SOGGA gives HfTa2CrC4 (C2/m) (remark: doubtful: it includes the strain energy of another functional's geometry) an enthalpy of formation of -0.50 eV per atom.
PET-OMat-S (machine-learned potential) predicts that TaTi3C2Ge2 (Pmm2) has an enthalpy of formation of -0.34 eV per atom.
DFT (r2SCAN) predicts that GdLu5N6 (C2/m) has an enthalpy of formation of -2.02 eV per atom.
DFT-LDA predicts that In2AlSb3 (Cm) (remark: doubtful: it includes the strain energy of another functional's geometry) has an enthalpy of formation of -0.12 eV per atom.
vdW-DF-C09 gives RuCo2PtRh2Al6 (Pmm2) (remark: doubtful: it includes the strain energy of another functional's geometry) an enthalpy of formation of -0.85 eV per atom.
rev-vdW-DF2 predicts that HfP2O6F2 (P-3m1) has an enthalpy of formation of -2.89 eV per atom.
DFT (PBEsol) gives Al3GaS4Te2 (Cm) an enthalpy of formation of -0.69 eV per atom.
DFT-LDA predicts that LaIr3Ni2 (P6/mmm) (remark: doubtful: it includes the strain energy of another functional's geometry) has an enthalpy of formation of -0.37 eV per atom.
MS-B86bl gives Lu4ScAl5 (P4/mmm) (remark: doubtful: it includes the strain energy of another functional's geometry) an enthalpy of formation of -0.39 eV per atom.
r²SCAN+rVV10 predicts that C7Br5N (Pc) has an enthalpy of formation of 0.23 eV per atom.
DFT (PBEsol) predicts that TiNi (P4/nmm) has an enthalpy of formation of -0.31 eV per atom. When TiNi (CsCl type, Pm-3m) is measured, the formation enthalpy is -15.9 kcal/mol (298 K).
SevenNet-l3i5 (machine-learned potential) gives YLu2Hg3 (P4/mmm) an enthalpy of formation of -0.48 eV per atom.
MACE-MPA-0 (machine-learned potential) gives Zr2ZnAl (Pmmm) an enthalpy of formation of -0.35 eV per atom.
DFT (r2SCAN) predicts that Mn7Ga2O6 (C2/m) has an enthalpy of formation of -1.43 eV per atom.
rMS-RPBEl predicts that Au2AgSb (P4/mmm) has an enthalpy of formation of 0.07 eV per atom.
PET-OMat-S (machine-learned potential) predicts that Mg3CdHf4Pt6 (Pm) has an enthalpy of formation of -0.83 eV per atom.
DFT (PBEsol) gives Ti6RuGa2 (P-62m) an enthalpy of formation of -0.39 eV per atom.
MS2 predicts that γ-TiAl (P4/mmm) (remark: doubtful: it includes the strain energy of another functional's geometry) has an enthalpy of formation of -0.42 eV per atom. In the lab, TiAl (P4/mmm) shows a formation enthalpy of -72.7 kJ/mol.
MACE-MPA-0 (machine-learned potential) gives UPtSn (F-43m) an enthalpy of formation of -0.48 eV per atom.
PET-MAD-S 1.6 (machine-learned potential) predicts that MgCd2Te3 (C222) (C222 order with 27% unlike pairs) has an enthalpy of formation of -0.65 eV per atom.
BEEF-vdW gives NiSn2 (I4/mcm) (remark: doubtful: it includes the strain energy of another functional's geometry) an enthalpy of formation of -0.10 eV per atom.
DFT (PBEsol) gives InTe2 (C2/m) an enthalpy of formation of -0.17 eV per atom.
WC gives Ag5SbO4S (P4/nmm) (remark: doubtful: it includes the strain energy of another functional's geometry) an enthalpy of formation of -0.35 eV per atom.
MS2 predicts that KNbS2 (P-6m2) has an enthalpy of formation of -1.31 eV per atom.
DFT (PBEsol) gives Ca3Nb2O8 (R-3m) an enthalpy of formation of -2.96 eV per atom.
OFR2 predicts that TaCo7 (Fm-3m) has an enthalpy of formation of -0.01 eV per atom.
MACE-MPA-0 (machine-learned potential) predicts that LiRuS3 (R-3) has an enthalpy of formation of -0.46 eV per atom.
hybrid DFT (HSE06) gives L12 Cu3Ag an enthalpy of formation of 0.06 eV per atom.
PET-MAD-S 1.6 (machine-learned potential) predicts that K2CaSnSe4 (P2/m) has an enthalpy of formation of -1.31 eV per atom.
PET-OMat-S (machine-learned potential) gives Bi5SnS5 (C2/m) an enthalpy of formation of -0.10 eV per atom.
PET-OMat-S (machine-learned potential) gives Hf3Nb3Pt2 (Pmm2) an enthalpy of formation of -0.48 eV per atom.
MS-PBEl gives W3Mo3Ni2 (P4mm) (remark: doubtful: it includes the strain energy of another functional's geometry) an enthalpy of formation of 0.16 eV per atom.